Computed values

Q: What does PBEsol give for a neutral O vacancy in CaTeO4 (I41/a) (24-atom cell)?
A: The computed largest energy gap near the Fermi level is 2.180 eV and the computed highest occupied to lowest unoccupied eigenvalue gap is 2.180 eV.

Q: What does HSEsol give for ZrS3 (zirconium sulfide) (P21/m, #11)?
A: The computed largest energy gap near the Fermi level is 1.891 eV and the computed highest occupied to lowest unoccupied eigenvalue gap is 1.891 eV.
As measured, it has an optical gap of 2.2 eV (ZrSe3 type, optical absorption).

Q: What does DD-RSH-CAM give for a neutral magnesium monovacancy in KLiMgO2 (potassium lithium magnesium oxide) (C2/m, #12) (30-site supercell) (remark: doubtful)?
A: The computed largest energy gap near the Fermi level is 3.966 eV and the computed highest occupied to lowest unoccupied eigenvalue gap is 3.966 eV.

Q: What does r²SCAN+rVV10 give for Cs2Mn3Se4 (cesium manganese selenide) (Ibam, #72) (remark: not the ground state)?
A: The computed largest energy gap near the Fermi level is 1.342 eV and the computed highest occupied to lowest unoccupied eigenvalue gap is 1.342 eV.

Task: estimate the HSE06 result for silicon at the bismuth position (site 2 of 2) in Sr2Bi2O5 (strontium bismuth oxide) (Pnma, #62) (on 1 of 8 sublattice sites).
Answer: computed largest energy gap near the Fermi level 1.230 eV, computed highest occupied to lowest unoccupied eigenvalue gap 1.208 eV, total spin magnetic moment of the cell 1 μB and largest on-site spin moment 0.172 μB

Task: estimate the AK13 result for PtI3 (platinum iodide) (C2/c, #15).
Answer: computed largest energy gap near the Fermi level 0.753 eV and computed highest occupied to lowest unoccupied eigenvalue gap 0.753 eV

Q: What does RS-DDH give for RbK2LaBr6 (R3)?
A: The computed largest energy gap near the Fermi level is 7.554 eV and the computed highest occupied to lowest unoccupied eigenvalue gap is 7.554 eV.

Q: What does HSE06 give for cobalt at the tantalum position in Ba2LaTaO6 (barium lanthanum tantalum oxide) (R-3, #148) (on 1 of 4 sublattice sites) (remark: doubtful)?
A: The computed largest energy gap near the Fermi level is 1.756 eV.

Task: estimate the PBEsol+D3(BJ) result for CsBeBr3 (cesium beryllium bromide) (R3m, #160).
Answer: computed largest energy gap near the Fermi level 4.232 eV and computed highest occupied to lowest unoccupied eigenvalue gap 4.232 eV

Q: What does rVV10 give for Ag6SiSO8 (I41/amd, #141)?
A: The computed largest energy gap near the Fermi level is 0.941 eV and the computed highest occupied to lowest unoccupied eigenvalue gap is 0.131 eV.

Q: What does r²SCAN+D3(BJ)-ATM give for CdZn5S6 (cadmium zinc sulfide) (R3, #146)?
A: The computed largest energy gap near the Fermi level is 2.526 eV and the computed highest occupied to lowest unoccupied eigenvalue gap is 2.526 eV.

Task: estimate the PBEsol result for NaIrS2 (sodium iridium sulfide) (R-3m, #166).
Answer: computed largest energy gap near the Fermi level 0.933 eV and computed highest occupied to lowest unoccupied eigenvalue gap 0.933 eV

Q: What does HSE06 give for cadmium at the aluminum position in AlTiNbO6 (aluminum titanium niobium oxide) (Cc, #9) (on 1 of 4 sublattice sites)?
A: The computed largest energy gap near the Fermi level is 2.748 eV, the computed highest occupied to lowest unoccupied eigenvalue gap is 2.748 eV, the total spin magnetic moment of the cell is 1 μB and the largest on-site spin moment is 0.760 μB.

Task: estimate the HSE06 result for Ba2NbIrO6 (barium niobium iridium oxide) (Fm-3m, #225).
Answer: computed largest energy gap near the Fermi level 2.934 eV and computed highest occupied to lowest unoccupied eigenvalue gap 2.934 eV

Q: What does HSE06 give for magnesium at the indium position (site 2 of 3) in In5AlP6 (indium aluminum phosphide) (Pmm2, #25) (on 1 of 10 sublattice sites)?
A: The computed largest energy gap near the Fermi level is 1.693 eV and the computed highest occupied to lowest unoccupied eigenvalue gap is 0.000 eV.

Task: estimate the HSE06 result for a neutral gallium antisite on the aluminum site (site 1 of 3) in In2Ga2Al3N7 (indium gallium aluminum nitride) (Cm, #8) (28-site supercell).
Answer: computed largest energy gap near the Fermi level 2.434 eV and computed highest occupied to lowest unoccupied eigenvalue gap 2.434 eV

Q: What does HISS give for CaSnO3 (R-3)?
A: The computed largest energy gap near the Fermi level is 5.993 eV and the computed highest occupied to lowest unoccupied eigenvalue gap is 5.993 eV.
Experimentally, it has a band gap of 4.4 eV (powder, optical absorption).

Q: What does r²SCAN+D3(BJ) give for a neutral astatine antisite on the cadmium site (site 1 of 2) in CdAt2 (R-3m, #166) (24-site supercell)?
A: The computed largest energy gap near the Fermi level is 0.276 eV.

Task: estimate the evGW0@r²SCAN result for Se substituting for Te (next to 2 Cd and 2 Hg) in Cd3HgTe4 (P-4m2) (25% Se).
Answer: computed largest energy gap near the Fermi level 0.978 eV and computed highest occupied to lowest unoccupied eigenvalue gap 0.978 eV
As measured, Cd0.75Hg0.25Te (alloy, F-43m) has an optical gap of 1.15 eV (film, electrodeposited as x = 0.72, annealed at 300 C with Hg loss, optical absorption).

Task: estimate the HISS result for lead at the arsenic position (next to 2 Si) in Ba3Si2As4 (C2/c, #15) (on 1 of 16 sublattice sites).
Answer: computed largest energy gap near the Fermi level 1.171 eV, computed highest occupied to lowest unoccupied eigenvalue gap 1.171 eV, total spin magnetic moment of the cell 1 μB and largest on-site spin moment 0.224 μB

Task: estimate the vdW-DF-C09 result for bromine at the tellurium position in ordered MoSe1.5Te0.5 (P-6m2, #187) (on 1 of 6 sublattice sites).
Answer: computed largest energy gap near the Fermi level 0.463 eV and computed highest occupied to lowest unoccupied eigenvalue gap 0.000 eV
Measurements on MoSe1.5Te0.5 (alloy, P63/mmc) find an optical gap of 1.42 eV (1 layer, photoluminescence peak).

Task: estimate the DD-r²SCANH result for carbon at the oxygen position (4-fold site) in bridgmanite (MgSiO3) (Pnma, #62) (on 1 of 24 sublattice sites).
Answer: computed largest energy gap near the Fermi level 5.213 eV, computed highest occupied to lowest unoccupied eigenvalue gap 5.213 eV, total spin magnetic moment of the cell 2 μB and largest on-site spin moment 1.073 μB
Experiment gives undoped MgSiO3 (enstatite, Pbca) a band gap of 8.8 eV (300 K, normal-incidence specular reflectance).

Task: estimate the HSE06 result for palladium at the germanium position in GeS2 (I-42d, #122) (on 1 of 10 sublattice sites).
Answer: computed largest energy gap near the Fermi level 1.421 eV, computed highest occupied to lowest unoccupied eigenvalue gap 0.938 eV, total spin magnetic moment of the cell 2 μB and largest on-site spin moment 0.525 μB
Experiment gives undoped GeS2 (phase not stated) a band gap of 3.4 eV.

Q: What does HSE06 give for sulfur at the oxygen position (6-fold site) in hexagonal La2O3 (P-3m1, #164) (on 1 of 18 sublattice sites)?
A: The computed largest energy gap near the Fermi level is 5.008 eV and the computed highest occupied to lowest unoccupied eigenvalue gap is 5.008 eV.
In experiments on undoped La2O3 (P-3m1), the band gap is 6.0 eV (approximate).